Computed values

Experiment gives WSSe (P3m1) an optical gap of 1.89 eV (film, 1 layer, 4 K, reflectance contrast and photoluminescence). WSSe (space group P-6m2) was studied in rSCAN, where its calculated electronic band gap equals 0.89 eV.
Within PBE, FePtPdNi (space group Pmm2) is found to have a cell length a of 3.763 Å, a unit-cell edge length b of 3.810 Å, a c-axis length of 11.43 Å, a D_calc of 12.64 g/cm³ and a mean nearest-neighbour distance of 2.639 Å.
NiCo3Si8 (space group Pm-3m) (at a pressure of 12 GPa) was studied in PBEsol, where its cell length a equals 5.238 Å, its D_calc equals 5.318 g/cm³, its mean nearest-neighbour distance equals 2.265 Å, its shortest Ni–neighbor distance in the first coordination shell equals 2.283 Å, its distance from nickel to the furthest atom in its first coordination sphere equals 2.283 Å and its volumetric change equals -5.435 %.
Within revPBE, GaInPdLa (space group Cmmm) is found to have an electronic DOS in a window of about ±0.2 eV centered on the Fermi energy of 0.675 states/eV per atom.